Calculations on SnCdAg₂ (space group P3m1, #156) (+3% biaxial strain in the (10-10) plane) with GGA-PBE yield a volume of 21.8 Å³ per atom. With GGA-PBEsol, we obtain for Al₂InScN₄ (space group I4̄, #82) (-3% biaxial strain in the (001) plane) a volume of 12.2 Å³ per atom. With DFT-LDA, we obtain for LaSr (space group P6̄m2, #187) a volume of 39.1 Å³ per atom. With DFT-LDA, we obtain for Ga₈NAs₄Sb₃ (space group P3m1, #156) a volume of 22.8 Å³ per atom. Calculations on Ru₂TaTi (space group P4/mmm, #123) (+2% uniaxial strain along [001]) with GGA-PBE yield a volume of 15.3 Å³ per atom. Calculations on Ti₂LaKO₆ (space group Amm2, #38) with GGA-PBEsol yield a volume of 11.8 Å³ per atom. With PET-MAD-S 1.6 (machine-learned potential), we obtain for SnZnLa (space group Ima2, #46) (-1.6% uniaxial strain along [010]) a volume of 26.1 Å³ per atom. When NiGe (Pnma) is measured, the volume is 13.40 Å³/atom (diffraction). With vdW-DF-C09, we obtain for MnP-type NiGe a volume of 13.4 Å³ per atom. Calculations on GeSi₂N₄ (space group Pm, #6) (+1.5% uniaxial strain along [100]) with GGA-PBEsol yield a volume of 11.2 Å³ per atom. Calculations on TiSc₃N₄ (space group Pm3̄m, #221) (+3% uniaxial strain along [111]) with r²SCAN yield a volume of 11.0 Å³ per atom. In experiments on unstrained Si2N2O (Cmc21), the volume is 11.70 Å³/atom (diffraction). With GGA-PBE, we obtain for sinoite (Si₂N₂O) (+2.4% biaxial strain in the (001) plane) a volume of 12.8 Å³ per atom. With PET-OMat-S (machine-learned potential), we obtain for SiGe (space group P3m1) a volume of 22.0 Å³ per atom.